First-principles data

| Formula | Symmetry | Case | Theory | Result | expt. |
|---|---|---|---|---|---|
| Sr₃In₂O₅F₂ | I4/mmm | - | r2SCAN meta-GGA | ρ_calc 5.47 g/cm3; E_hull (compound itself excluded from the hull) 108 meV/atom; atomisation energy per atom 4.93 eV atom⁻¹ | - |
| BaSrSiS₄ | P2₁/m | - | diffusion Monte Carlo on cohesion (with LDA's fixed nodes, against r2SCAN+rVV10) | ΔE_coh (DMC − DFT) -0.22 eV atom⁻¹ | - |
| Li₃CaGa₂(100) slab | C2/m | - | r2SCAN meta-GGA | γ_surf 0.51 J/m² | - |
| SrCuTeF | P4/nmm | - | r2SCAN meta-GGA | ρ_calc 5.98 g/cm3; E_hull (compound itself excluded from the hull) 11 meV/atom; atomisation energy per atom 4.33 eV atom⁻¹ | - |
| Cu₃ZnV₄O₁₄ | P1 | - | r2SCAN+U | bulk elastic modulus 73 GPa | - |
| Cd2Sb2O7 | Fd-3m | - | HSE06 hybrid DFT | E_f -1.37 eV atom⁻¹ | - |
| TlLa₃O₆ | Ibca | no spin | r2SCAN meta-GGA | ρ_calc 6.73 g/cm3; atomisation energy per atom 5.99 eV atom⁻¹ | - |
| TiSi2-type titanium digermanide | - | - | r2SCAN meta-GGA | volume per atom 15.8 Å³/atom | volume = 15.97 Å³/atom (diffraction) |
| LiAlO₂ (lithium aluminum oxide) | I-42d | - | r2SCAN meta-GGA | bulk elastic modulus 103 GPa | - |
| Ruddlesden-Popper Ba₂ZrO₄ | I4/mmm | - | HSE06 hybrid DFT | calculated smallest direct gap 4.79 eV | - |
| CoScTe | F-43m | - | r2SCAN meta-GGA | magnetic moment 0.00 μB per atom | - |
| BaSrYSbO6 | F-43m | - | r2SCAN meta-GGA | magnetic moment 0.00 μB per atom | - |
| In₂AlP₃ | I-4m2 | - | r2SCAN meta-GGA | bulk elastic modulus 75 GPa | - |
| CuVAs₂S₆ | P1 | - | spin-polarised G0W0@HSE06 | height of the lowest empty d state above the conduction band bottom from one-shot GW on top of HSE06 0.00 eV | - |
| BaIn₂P₂ | P2₁/m | - | QSGW | E_g^dir (QSGW) 1.23 eV | - |
| wolframite nickel tungstate | - | - | r2SCAN+U | E_f -1.94 eV atom⁻¹ | formation enthalpy = -1.9482 eV/atom (298 K) |
| NaFe₄B₄(120) slab | P4₂/n | - | r2SCAN meta-GGA | γ_surf 1.79 J/m² | - |
| Cs₂Mg₃Te₄ | Ibam | - | r2SCAN+rVV10 | magnetic moment 0.00 μB per atom | - |
| Mg₃SiO₄F₂ norbergite | - | - | r2SCAN meta-GGA | ρ_calc 3.21 g/cm3; E_hull (compound itself excluded from the hull) -5 meV/atom; atomisation energy per atom 5.61 eV atom⁻¹ | density = 3.194 g/cm³ (norbergite, 298 K, X-ray diffraction) |
| NaBaI₃ | P2₁/c | - | diffusion Monte Carlo on cohesion (with LDA's fixed nodes) | DMC atomization energy per atom 3.20 eV atom⁻¹ | - |
| CaNi4P3 | P4/mmm | (101) surface, no spin | r2SCAN meta-GGA | work function φ 2.90 eV | - |
| YNi2In | Pmma | - | r2SCAN+rVV10 | ρ_calc 7.66 g/cm3; E_hull (compound itself excluded from the hull) -7 meV/atom; atomisation energy per atom 4.67 eV atom⁻¹; density of states at the Fermi level 0.68 per eV per atom | - |
| WSi(110) slab | P4/nmm | - | r2SCAN meta-GGA | work function φ 4.52 eV | - |
| Mg₃Rh₄Pb | R-3m | - | r2SCAN meta-GGA | reaction energy ΔE_r for decomposition yielding solid Mg 0.88 eV per Mg atom; first-step mass loss due to Mg release 2.3 % | - |